First-principles data

compound & space group & case & method & V/N [Å^3/atom] & expt. \\
\hline
AlGa2P3 & Cmc21 & Cmc21 site ordering, fraction of unlike pairs = 33% & MACE-MPA-0 (machine-learned potential) & 21 & - \\
silver chromium disulfide & R3m & -2% (0001) biaxial strain & PBE+U & 19 & unstrained AgCrS2 (R3m): volume 18.11 Å³/atom (diffraction) \\